Computed values

crystal & space group & case & lab value & method & volume [Å³ per atom] \\
\hline
YPt2Ga2 & I4/mmm & -1.5% biaxial strain in the (110) plane & - & GGA-PBE & 19 \\
tetragonal SrZrO3 & I4/mcm & +2.4% biaxial strain in the (001) plane & unstrained SrZrO3 (Pnma): volume = 13.79 Å³/atom (diffraction) & rigid-ion Morse (force field) & 15 \\
TaW & P4/nmm, no. 129 & - & - & EAM (force field) & 17 \\
ordered Mg$_{0.5}$Hg$_{0.5}$Se & P3m1, no. 156 & - & - & GGA-PBE & 29 \\